First-principles data

## TiGeSi in #15, +1.5% [100] uniaxial strain
PBE results
volume: 15.3 Å³ per atom

## Ba2ZrSi2O8 in P4bm
PET-MAD-S 1.6 (machine-learned potential) results
volume: 15.3 Å³ per atom

## WMoSe4 in Pmmn
MACE-MPA-0+D3(BJ) (machine-learned potential) results
volume: 20.6 Å³ per atom

## NaBaF3 in Pm-3m
AM05 results
volume: 15.1 Å³ per atom

## Ni2CuSn in #40, ε_biax = +1.2% in the (001) plane
PET-MAD-S 1.6 (machine-learned potential) results
volume: 13.1 Å³ per atom
expt.: unstrained Ni2CuSn (Fm-3m): volume 13.05 Å³/atom (diffraction)

## Sc3HfIr8 in #160
LDA results
volume: 16.0 Å³ per atom

## Cd8S5Se3 in #6, -0.5% [001] uniaxial strain
LDA results
volume: 25.2 Å³ per atom

## Mg2Zn2SeTe3 in #25
PBE results
volume: 30.2 Å³ per atom